Computed values

HISS gives orthorhombic CSe2 (Cmce, no. 64) (pressurized to 3 GPa) a computed E_g of 2.4 eV.

hybrid DFT (HSE06) gives Cu3Au-type Pt3Ti (+1% uniaxial strain parallel to [111]) a volume per atom of 15 Å³ per atom. As measured, unstrained Pt3Ti (Pm-3m) has a volume of 14.80 Å³/atom (diffraction).

r2SCAN+D3(BJ)-ATM predicts that orthorhombic ordered Sr0.75Ca0.25O (Cmmm, no. 65) has an average high-frequency dielectric constant of 3.534 and a directionally averaged long-wavelength refractive index of 1.880.

DFT (r2SCAN) gives triclinic Br5CaIIn2Pb (P1, no. 1) an electron band mass of 0.88 m₀.